How well do first-principles methods describe Tb2Mg3Ni2 (Cmmm)?

Volume. Calculations give 21.44 Å³/atom with r²SCAN and 21.83 Å³/atom with PBE. Experiment gives 22.04 Å³/atom (295 K, diffraction).